LaPt2Ga2 (P4/nmm) / DFT (PBEsol) / volume: 19 Å³ per atom
tetragonal V₂WO₆ (P4₂/mnm), uniaxial [100] strain of +1.5% / DFT (PBEsol) / volume: 10 Å³ per atom [lab value: unstrained V2WO6 (P42/mnm): volume = 10.55 Å³/atom (diffraction)]
triclinic BiCdAsO₅ (P-1), +3% (001) biaxial strain / MACE-MPA-0 (machine-learned potential) / volume: 16 Å³ per atom
monoclinic Sn₂ZrS₄Se₂ (Cm) / r2SCAN+D3(BJ) / volume: 24 Å³ per atom
rhombohedral ScGeSbTe₄ (R3m) / r2SCAN+rVV10 / volume: 30 Å³ per atom
cubic IrNbCa₂O₆ (Fm-3m) / DFT (r2SCAN) / volume: 12 Å³ per atom
orthorhombic Y₄GeBiSe₂ (Imma), ordered, space group Imma, 62% unlike pairs / DFT (r2SCAN) / volume: 27 Å³ per atom
trigonal AlWTiC (P-3m1) / DFT (PBEsol) / volume: 13 Å³ per atom
tetragonal LaMg₄Ba₃ (P4/mmm) / DFT (r2SCAN) / volume: 39 Å³ per atom
1T-TiSe₂, uniaxial [1-100] strain of +1.5% / r2SCAN+D3(BJ) / volume: 22 Å³ per atom [lab value: unstrained TiSe2 (P-3m1): volume = 21.60 Å³/atom (diffraction)]
Ta4Ru3 (P6/mmm) / MACE-MPA-0 (machine-learned potential) / volume: 16 Å³ per atom
cubic CdMgRb₂F₆ (Fm-3m) / hybrid DFT (HSE06) / volume: 15 Å³ per atom
P4S9 (P21/c) / HSE06+D3(BJ) / volume: 24 Å³ per atom [lab value: volume = 25.03 Å³/atom (diffraction)]
tetragonal AlNi₂Pd₂ (I4/mmm) / SCAN+rVV10 / volume: 13 Å³ per atom
trigonal Sn₂HfSSe₅ (P3m1) / r2SCAN+D3(BJ) / volume: 25 Å³ per atom
tetragonal AlGaFe (I4mm) / OFR2 / volume: 12 Å³ per atom
Ti2Ta2Nb2C3 (C2/m), +1.5% biaxial strain in the (001) plane / DFT (PBEsol) / volume: 14 Å³ per atom
hexagonal Cu₃Ta (P6₃/mmc) / hybrid DFT (HSE06) / volume: 13 Å³ per atom
monoclinic Ag₂SbAlTe₄ (C2) / PET-OMat-S (machine-learned potential) / volume: 35 Å³ per atom
rhombohedral Lu₂SbBi (R-3m) / hybrid DFT (HSE06) / volume: 29 Å³ per atom
rhombohedral VTiN₂ (R-3m) / GFN1-xTB (tight binding) / volume: 8 Å³ per atom
rhombohedral Zr₅Hf₂C₃N₄ (R3m), external pressure of 4 GPa / PET-OMat-S (machine-learned potential) / volume: 12 Å³ per atom
monoclinic PtCo₄Mn (P2/m), uniaxial [100] strain of +4.5% / DFT (PBEsol) / volume: 12 Å³ per atom
AgAuAl (Fmm2) / EAM (force field) / volume: 17 Å³ per atom